Simulation summary

When ordered NbMo$_{2.5}$W$_{0.5}$ [Immm] is calculated with HSE06 hybrid DFT, the calculated E$_g$ is 0.00 eV. When an atomically thin sheet of Sn$_2$PtS$_6$ [C2/m] (2 layers) is calculated with rev-vdW-DF2, the calculated E$_g$ is 1.40 eV. When the (100) surface of LaRhAgGa$_2$ [P4/nmm] (6.5 Å film) is calculated with HSE06 hybrid DFT, the calculated E$_g$ is 0.00 eV. When the (110) surface of PbSn2SSe2 [I4/mmm] (5.9 Å film) is calculated with DFT-LDA, the calculated E$_g$ is 0.87 eV. When the (101) surface of MgSc$_4$Ag$_5$ [P4/mmm] (9.8 Å film) is calculated with vdW-DF3-opt2, the calculated E$_g$ is 0.00 eV. We ran HISS on the (100) surface of RhPdAs [P4/nmm] (5.8 Å film) and found that its calculated E$_g$ is 0.00 eV. When Bi$_5$SbTe$_9$ [Cm] is calculated with PBE0, the calculated E$_g$ is 1.24 eV. Experimentally, bulk HfN (Fm-3m) has a band gap of 0 eV (a metal, no gap). When the (11$\bar{2}$0) surface of HfN [P6$_3$/mmc] (4.7 Å film) is calculated with DFT (PBEsol), the calculated E$_g$ is 0.00 eV. When a (11-20) film of TiAgIn (about 9 Å thick, with Au for the outermost Ag) is calculated with DFT (PBEsol), the calculated E$_g$ is 0.00 eV. When the (110) surface of CaMgF$_4$ [C2/c] (9.6 Å film) is calculated with DFT-LDA, the calculated E$_g$ is 6.23 eV. When LaPdAl2Ge [C2] is calculated with DFT (PBEsol) (remark: doubtful: it relaxed to a cell whose proportions differ from the given one's by over 8%), the calculated E$_g$ is 0.00 eV. When Ba2SrPbO5 [P-42m] is calculated with WC, the calculated E$_g$ is 0.69 eV. We ran vdW-DF2 on the (10-11) surface of Hf6Zn7 [R-3m] (4.4 Å film) and found that its calculated E$_g$ is 0.00 eV. When the (11-20) surface of CoCu3In6 [P3m1] (4.5 Å film) is calculated with r2SCAN+rVV10, the calculated E$_g$ is 0.00 eV. We ran HSE06 hybrid DFT on Sc$_3$As$_2$Te [C2/m] and found that its calculated E$_g$ is 0.00 eV. Experiment gives bulk CdS (P63mc) a band gap of 2.42 eV. When the (11$\bar{2}$0) surface of CdS [R3m] (6.2 Å film) is calculated with TASK, the calculated E$_g$ is 3.33 eV.